Calculations on ScHSSe (Cmc21) (+1% biaxial strain in the (010) plane) with PET-MAD-S 1.6+D3(BJ) (machine-learned potential) yield a volume of 21.9 Å³ per atom. With GFN1-xTB (tight binding), we obtain for CoRu₇ (Fm-3m) ((001)-plane biaxial strain: -0.8%) a volume of 13.4 Å³ per atom. With r2SCAN, we obtain for Zr₃Ba₄O₁₀ (I4/mmm) (8 GPa) a volume of 15.0 Å³ per atom. Calculations on inverse perovskite InSc₃N (under uniaxial strain of +1% in the [001] direction) with vdW-DF-cx yield a volume of 17.6 Å³ per atom. Experimentally, unstrained InSc3N (Pm-3m) has a volume of 17.60 Å³/atom (diffraction). Calculations on rorisite (CaFCl) (P4/nmm) ((001)-plane biaxial strain: -2.4%) with PET-OMAD-S (machine-learned potential) yield a volume of 16.5 Å³ per atom. Measurements on unstrained CaFCl (P4/nmm) find a volume of 17.23 Å³/atom (diffraction). Calculations on Sn6Ge5Si5 (P3m1) (+2% biaxial strain in the (0001) plane) with GFN1-xTB (tight binding) yield a volume of 27.1 Å³ per atom. Calculations on C₂H₆S₂ (P2₁2₁2₁) with r2SCAN+D3(BJ) yield a volume of 11.2 Å³ per atom. Calculations on Ga₇P₂Bi₄Sb (R3m) with HSE12s yield a volume of 28.0 Å³ per atom. Calculations on Ti₆Sc₂AsP₃ (Amm2) with r2SCAN yield a volume of 16.0 Å³ per atom. Calculations on rock-salt nickelous oxide ((001)-plane biaxial strain: -0.8%) with PBEsol (remark: not the ground state; doubtful) yield a volume of 8.6 Å³ per atom. Experiment gives unstrained NiO (Fm-3m) a volume of 9.11 Å³/atom (diffraction). With TM, we obtain for Cd₂Zr₅C₃ (R-3m) a volume of 17.1 Å³ per atom. With HSE06+D3(BJ), we obtain for C₅H₄N₂O₃Te₂ (P-1) a volume of 13.4 Å³ per atom.